DFT results

Formula & Space group & System & Method & Remark & Result & experimental value \\
\hline
GaAl$_{5}$P$_{5}$As & No. 156 & (0001) biaxial strain, ε$_{∥}$ = -3.6%, ε$_{⊥}$ = 0 & DFT-HSE06 & - & calculated band-gap energy 1.53 eV & - \\
Mn$_{3}$FeCo$_{4}$ & No. 123 & - & MEAM (force field) & - & bulk modulus 185 GPa & - \\
Pt$_{7}$Si & No. 225 & - & DFT-r2SCAN & - & isotropic Poisson ratio (VRH) 0.406; longitudinal wave velocity of the polycrystalline aggregate 4.156 km s⁻¹; v$_{t}$ (polycrystal) 1.654 km s⁻¹; Debye temperature from elastic constants 226.0 K & - \\
ordered Hf$_{0.5}$Ti$_{2.5}$Sn$_{2}$ & No. 83 & - & DFT-r2SCAN & - & volume 19.8 Å³ per atom & - \\
In$_{4}$Te$_{2}$SeS & No. 160 & - & rVV10 & - & volume 32.8 Å³ per atom & - \\
Hf$_{2}$NbSe$_{3}$Te$_{3}$ & No. 156 & - & r²SCAN+rVV10 & - & calculated band-gap energy 0.00 eV & - \\
Ba$_{2}$YZrO$_{6}$ & No. 12 & +2.25% equibiaxial strain in (010) & DFT-r2SCAN & - & electronic DOS in a window of about ±0.2 eV centered on the Fermi energy 0.972 states/eV per atom; elastic strain energy 10.52 meV atom⁻¹; mean in-plane normal stress in the tension-positive convention 4.799 GPa & - \\
As$_{4}$Te$_{5}$ & No. 11 & external pressure of 0.5 GPa & HSE06+D3 & - & lattice constant a 7.895 angstrom; b-axis lattice constant 8.671 angstrom; unit cell dimension c 8.603 angstrom; mass density 5.404 g/cm^3; avg. NN distance r$_{NN}$ 2.568 angstrom; minimum distance from As to its nearest neighbors 2.490 angstrom & - \\
Cu$_{2}$Ga$_{2}$S$_{3}$Te & No. 5 & - & DFT-r2SCAN & - & volume 20.6 Å³ per atom & - \\
C$_{14}$H$_{12}$F$_{4}$I$_{2}$N$_{2}$ & No. 14 & - & PET-MAD-S 1.6+D3(BJ) (machine-learned potential) & - & ΔH$_{f}$ -0.29 eV per atom & - \\
LiCuZnHfS4 & P222 & -1% uniaxial strain along [010] & DFT-HSE06 & - & volume 20.6 Å³ per atom & - \\
Cu$_{2}$SnTe$_{3}$ & No. 44 & (010) biaxial strain, ε$_{∥}$ = +1.5%, ε$_{⊥}$ = 0 & DFT-r2SCAN & - & electronic DOS in a window of about ±0.2 eV centered on the Fermi energy 0.111 states/eV per atom; elastic strain energy 4.714 meV atom⁻¹; mean in-plane normal stress in the tension-positive convention 1.684 GPa & - \\
MoPt$_{2}$Co & No. 63 & - & DFT-PBEsol & - & volume 13.8 Å³ per atom & - \\
LiTaSe3 & R3c & - & DFT-r2SCAN & - & volume 22.1 Å³ per atom & - \\
ZrSn$_{2}$S$_{4}$Se$_{2}$ & No. 12 & - & HSE06+D3 & - & volume 24.4 Å³ per atom & - \\
LaMnGe & No. 129 & - & DFT-r2SCAN & doubtful: it relaxed to a cell whose proportions differ from the given one's by over 8% & electronic DOS in a window of about ±0.2 eV centered on the Fermi energy 0.466 states/eV per atom; spin polarisation near the Fermi level -55.61 %; highest spin moment of any atom 4.042 Bohr magnetons; M$_{orb}$ for the most magnetic atomic species 0.006 Bohr magnetons & ordered moment = 3.58 μB (for Mn, 2 K, neutron powder diffraction) \\